{"formula": "ilmenite (TiFeO₃)", "case": "uniaxial [0001] strain of +2%", "xc": "r2SCAN", "magnetization M [μB per atom]": 0.8}
{"formula": "SrMnF4", "sg": "I4/mcm", "xc": "r²SCAN+rVV10", "maximum site-projected spin moment [μ_B]": 4.175}
{"formula": "orthorhombic TiSi", "sg": "Cmmm", "xc": "MACE-MPA-0 (machine-learned potential)", "softest optical mode frequency at q = 0 (negative if unstable) [cm^-1]": 147.8}
{"formula": "Al7N2P3As2", "sg": "Cm", "case": "at 3 GPa", "xc": "LDA", "cell volume per atom [Å3/atom]": 17}
{"formula": "monoclinic SiO₂", "sg": "Cc", "case": "uniaxial [100] strain of -1.5%", "xc": "PBEsol", "unit-cell parameter a [Å]": 5.008, "crystal density [g/cm3]": 2.137, "mean nearest-neighbour (NN) spacing [Å]": 1.616, "shortest Si–X distance (X in the first shell) [Å]": 1.614, "d_max from Si to its first coordination shell [Å]": 1.622, "measured": "SiO2 (Cc): a = 18.49, b = 4.991 Å (single crystal, single-crystal X-ray diffraction, on the paper's own axes); unstrained SiO2 (low tridymite (monoclinic), Cc): density 2.26 g/cm³"}
{"formula": "hexagonal antiperovskite LiBa₃N", "xc": "LDA (VWN)", "electronic density of states near the Fermi level (within about 0.2 eV) [states/eV per atom]": 0.783}
{"formula": "orthorhombic NdOCl", "sg": "Cmme", "xc": "PBE", "d_max from O to its first coordination shell [Å]": 2.338}
{"formula": "trigonal Ti₃Nb₃C₄", "sg": "P3̄m1", "case": "at a pressure of 5 GPa", "xc": "PBEsol", "unit-cell parameter a [Å]": 3.052, "c [Å]": 15.12, "crystal density [g/cm3]": 6.405, "mean nearest-neighbour (NN) spacing [Å]": 2.108}
{"formula": "tetragonal NbO₂", "sg": "I4₁/amd", "xc": "LDA", "cell volume per atom [Å3/atom]": 11, "measured": "NbO2 (I41/a): volume 11.69 Å³/atom (diffraction)"}
{"formula": "rhombohedral MnPdTi₂O₆", "sg": "R3", "xc": "PBEsol", "maximum site-projected spin moment [μ_B]": 4.004}
{"formula": "trigonal Mg₆S₅Se", "sg": "P3m1", "xc": "HSE06@PBE", "calculated band gap Eg [eV]": 3.7}
{"formula": "Sc3InN4", "sg": "C2/m", "case": "C2/m order with 46% unlike pairs", "xc": "PBE", "cell volume per atom [Å3/atom]": 12}
{"formula": "cubic Os₃Si", "sg": "Fm3̄m", "xc": "PBEsol", "electronic density of states near the Fermi level (within about 0.2 eV) [states/eV per atom]": 1.346, "mean carrier speed at the Fermi energy [10⁵ m/s]": 2.886}
{"formula": "face-centered cubic Pt", "xc": "PBEsol", "C44 [GPa]": 74.63, "νH": 0.397, "longitudinal wave velocity of the polycrystalline aggregate [km/s]": 4.180, "aggregate shear-wave velocity VS [km/s]": 1.730, "Debye temperature derived from elastic moduli [K]": 236.2, "measured": "C44 76.5 GPa (fcc), Poisson's ratio 0.38 (polycrystal, 295 K), longitudinal speed of sound 3.96 km/s (298 K), transverse speed of sound 1700 m/s (298 K, approximate typical value), Debye temperature 240 K (calorimetric, low-temperature limit)"}
{"formula": "tetragonal HfZr₃O₈", "sg": "P4̄m2", "xc": "r2SCAN", "cell volume per atom [Å3/atom]": 11}
{"formula": "Co2GeSi", "sg": "P4/mmm", "xc": "LDA", "magnetization M [μB per atom]": 0.2}